Simulation summary

| crystal | space group | lab value | functional | formation energy from the elements [eV/atom] |
|---|---|---|---|---|
| AgCdAsS$_3$ | P4$_3$22 | - | DFT-r2SCAN | -0.37 |
| TiW$_2$Au | P4/nmm | - | DFT-r2SCAN | -0.24 |
| (CO$_2$)(TeF$_6$) | Cmmm | - | r2SCAN+rVV10 | -1.99 |
| tetragonal calcium disilicide | - | CaSi2 (R-3m): formation enthalpy = -113 kJ/mol (give or take 0.017, at 298 K, from vapour pressures by Knudsen effusion) | DFT-r2SCAN | -0.41 |
| Hf$_2$ZrAlN | Cmcm | - | DFT-r2SCAN | -1.08 |
| Cs$_2$Ni$_{33}$Ge$_{15}$ | P4/mmm | - | r2SCAN+rVV10 | -0.21 |
| AlSi$_6$C$_6$NH | P$\bar{3}$m1 | - | r2SCAN+rVV10 | -0.45 |
| Na$_3$Li$_2$Cu$_5$O$_6$F$_2$ | P2$_1$/m | - | DFT-r2SCAN | -1.49 |
| MnCrHfO$_7$ | P$\bar{3}$1c | - | r2SCAN+U+rVV10 | -2.30 |
| YCu$_2$ScTeSe$_3$ | P6$_3$mc | - | DFT-HSE06 | -1.32 |
| Ta3AsS3 | P63/m | - | DFT-r2SCAN | -0.99 |
| TaIr$_4$Sn | I4/mmm | - | DFT-r2SCAN | -0.40 |